First-principles data

Compound & Space group & System & Functional & Remark & Result & experimental value \\
\hline
In$_{5}$AlN$_{4}$P$_{2}$ & Cm, No. 8 & - & GGA-PBE & - & ρ 5.548 g cm⁻³; mean nearest-neighbour distance 2.172 angstrom; a-axis length 13.79 angstrom; cell length b 3.666 angstrom; lattice constant c 8.867 angstrom; ∠(a, c) of the conventional cell 106.3 deg & - \\
GeBiSbSe$_{4}$ & I$\bar{4}$m2, No. 119 & - & PET-OMAD-S (machine-learned potential) & - & volume per atom 25.9 Å3/atom & - \\
hafnia (HfO$_{2}$) & Pa$\bar{3}$, No. 205 & - & GGA-PBE & - & ρ 9.965 g cm⁻³; a-axis length 5.196 angstrom; ⟨d⟩ from the Hf site to its 6 NNs 2.121 angstrom & HfO2 (phase not stated): density = 10.2 g/cm³ \\
AlBP2 & P-3m1 & - & GGA-PBE & - & computed VBM–CBM gap 0.00 eV & - \\
CdHgS$_{2}$ & P$\bar{4}$m2, No. 115 & - & DFT-LDA & - & computed VBM–CBM gap 0.00 eV & - \\
cubic BaTiO3 & Pm-3m & -3% biaxial strain in the (110) plane & GGA-PBEsol & - & volume per atom 12.1 Å3/atom & unstrained BaTiO3 (Pm-3m): volume = 13.61 Å³/atom (diffraction) \\
Ni$_{2}$Zn$_{2}$OF$_{6}$ & Fd$\bar{3}$m, No. 227 & - & r²SCAN & - & net magnetic moment μ 0.00 μB/atom & - \\
CdAl$_{2}$SnO$_{6}$ & P$\bar{6}$m2, No. 187 & - & r²SCAN & - & density of states within about 0.2 eV of the Fermi energy 0.098 states/eV per atom & - \\
SnNbGe$_{2}$ & P$\bar{4}$m2, No. 115 & - & MACE-MPA-0 (machine-learned potential) & - & modulus of rigidity (Hill average) 4.17 GPa; Hill-averaged Young's modulus 12.21 GPa; second-order elastic constant C$_{11}$ 65.64 GPa; second-order elastic constant C$_{12}$ 57.41 GPa; second-order elastic constant C$_{13}$ 54.81 GPa; second-order elastic constant C$_{33}$ 58.53 GPa & - \\
TiNbN$_{2}$ & P4/mmm, No. 123 & ε_[100] = +2%, uniaxial & r²SCAN & - & volume per atom 10.2 Å3/atom & - \\
yttrium monoselenide (YSe) & Fm$\bar{3}$m, No. 225 & keeping the YS lattice & TPSS & - & density of states within about 0.2 eV of the Fermi energy 0.429 states/eV per atom; average v$_{F}$ 9.527 10⁵ m/s & - \\
Sn$_{4}$SeTe$_{7}$ & Pm, No. 6 & - & PBE+D3(BJ) & - & ⟨d⟩ from the Sn site to its 8 NNs 3.263 angstrom & - \\
Co$_{6}$ZrSiGe$_{5}$ & P6mm, No. 183 & biaxial ε$_{∥}$ = +3%, (0001) plane & GGA-PBEsol & - & strain along the (0001) plane normal -1.525 % & - \\
titanium dioxide (TiO$_{2}$) & P3$_{2}$21, No. 154 & - & rigid-ion Morse (force field) & - & second-order elastic constant C$_{44}$ 11.74 GPa; VRH Poisson's ratio 0.402; polycrystalline longitudinal sound velocity 6.886 km/s; transverse sound velocity v$_{t}$ of the polycrystalline aggregate 2.783 km/s; Θ$_{D}$ (elastic) 350.4 K & TiO2 (phase not stated): Poisson's ratio = 0.28 (polycrystal, 298 K), transverse speed of sound = 5.13 km/s (298 K); TiO2 (rutile, P42/mnm): longitudinal speed of sound = 9.21 km/s, Debye temperature = 778.1 K (298 K, from elastic constants, Hill average of single-crystal elastic constants, resonance) \\
CsRbSnBr$_{2}$Cl$_{4}$ & I$\bar{4}$m2, No. 119 & strained +4.5% in shear between [100] and [001] & HSE06@PBE & - & computed lowest direct band-gap energy E$_{dir}$ 3.170 eV & - \\
Al$_{4}$AsSb$_{3}$ & I$\bar{4}$2m, No. 121 & - & GGA-PBEsol & doubtful & mean high-frequency relative permittivity 11.55; static refractive index n(0) averaged over directions 3.399 & - \\